PBEsol run on Au2In6Sn in P-3m1 finished: mean atomic volume = 25.3 Å³/atom
PBEsol run on MnNiAsBr in P3m1, at 16 GPa finished: mean atomic volume = 14.2 Å³/atom
rev-vdW-DF2 run on GaB5N5P in P3m1, #156 finished: mean atomic volume = 9.3 Å³/atom
r²SCAN run on Hf2GeSiTe2 in P-4m2, +3% biaxial strain in the (001) plane (remark: doubtful: it relaxed to a cell whose proportions differ from the given one's by over 8%) finished: mean atomic volume = 23.7 Å³/atom
PET-OMat-S (machine-learned potential) run on VO2(B) in C2/m, #12 finished: mean atomic volume = 12.0 Å³/atom; vs observed: volume = 11.42 Å³/atom (diffraction)
rev-vdW-DF2 run on MgPb2O3 in P4mm finished: mean atomic volume = 18.3 Å³/atom
r²SCAN run on Sn2Te3S in R-3m, #166 finished: mean atomic volume = 31.6 Å³/atom
MACE-MPA-0 (machine-learned potential) run on PbNbAsO6 in P312, #149 finished: mean atomic volume = 14.3 Å³/atom
rev-vdW-DF2 run on vacancy-ordered double perovskite Cs2PtCl6 finished: mean atomic volume = 29.8 Å³/atom; vs observed: volume = 29.41 Å³/atom (diffraction)
PET-OMat-S (machine-learned potential) run on Ni2GeSi in Pmm2, #25 finished: mean atomic volume = 13.7 Å³/atom
SevenNet-l3i5 (machine-learned potential) run on Ga2AlAs3 (gallium aluminum arsenide) in P3m1, #156 finished: mean atomic volume = 23.8 Å³/atom
PBEsol run on Ge11C in Cm, #8 finished: mean atomic volume = 20.9 Å³/atom
PET-OMat-S (machine-learned potential) run on Cr2WMoN4 in Cm finished: mean atomic volume = 9.2 Å³/atom
PBEsol run on V-Mn-Sn compound V3Mn3Sn2 in Amm2, #38 finished: mean atomic volume = 14.2 Å³/atom
PET-OMAD-S (machine-learned potential) run on W2MoO9 (tungsten molybdenum oxide) in Cmmm, #65 finished: mean atomic volume = 15.0 Å³/atom
MACE-MPA-0 (machine-learned potential) run on Sc4InN5 (scandium indium nitride) in R-3m, #166, (0001)-plane biaxial strain: -0.8% finished: mean atomic volume = 11.7 Å³/atom
PET-OMat-S (machine-learned potential) run on In2GaBAs4 in I-4, -1% biaxial strain in the (100) plane finished: mean atomic volume = 23.0 Å³/atom
LDA run on CaMn2SbBi in P3m1 finished: mean atomic volume = 23.4 Å³/atom
rigid-ion Morse (force field) run on periclase (MgO), -0.8% axial strain in the [111] direction finished: mean atomic volume = 9.5 Å³/atom; vs observed: unstrained MgO (Fm-3m): volume = 9.34 Å³/atom (diffraction)
MACE-MPA-0 (machine-learned potential) run on NbMoN2 (niobium molybdenum nitride) in Imm2, #44, (001)-plane biaxial strain: +1.5% finished: mean atomic volume = 10.6 Å³/atom
PET-OMat-S+D3(BJ) (machine-learned potential) run on Zr3SiO8 in P-43m, #215, +2.4% axial strain in the [110] direction finished: mean atomic volume = 10.7 Å³/atom
r2SCAN+rVV10 run on rock-salt NaBr, (001)-plane biaxial strain: +1.2% finished: mean atomic volume = 25.8 Å³/atom; vs observed: unstrained NaBr (Fm-3m): volume = 26.65 Å³/atom (305 K, diffraction)
PBE run on VOs3B4 (vanadium osmium boride) in Cmcm, #63 finished: mean atomic volume = 10.4 Å³/atom
r²SCAN run on Mg6Zn2GaN (magnesium zinc gallium nitride) in P4/mmm, #123 finished: mean atomic volume = 20.1 Å³/atom
MACE-MPA-0 (machine-learned potential) run on tetragonal K2SnBr6 in P4/mnc, #128, (001)-plane biaxial strain: -1.2% finished: mean atomic volume = 35.7 Å³/atom
r²SCAN run on LaO (lanthanum oxide) in Fm-3m, #225 finished: mean atomic volume = 17.0 Å³/atom
EAM (force field) run on FeCo3 in Cmmm finished: mean atomic volume = 11.2 Å³/atom
PBEsol run on Ba2FeVO6 in Pmm2, -2.4% uniaxial strain along [100] finished: mean atomic volume = 12.4 Å³/atom
PBE run on MnVP2 in P-3m1 finished: mean atomic volume = 13.1 Å³/atom
PBE run on α-Zr in P6_3/mmc, #194, (10-10)-plane biaxial strain: +1.5% finished: mean atomic volume = 23.7 Å³/atom; vs observed: unstrained Zr (P63/mmc): volume = 23.28 Å³/atom (diffraction)
GFN1-xTB (tight binding) run on In5GaAl2N8 in Cm, -1.2% biaxial strain in the (001) plane finished: mean atomic volume = 15.2 Å³/atom
PET-OMat-S (machine-learned potential) run on rock-salt TiN in Fm-3m, #225, (001)-plane biaxial strain: -1.5% finished: mean atomic volume = 9.4 Å³/atom; vs observed: unstrained TiN (Fm-3m): volume = 9.49 Å³/atom (diffraction)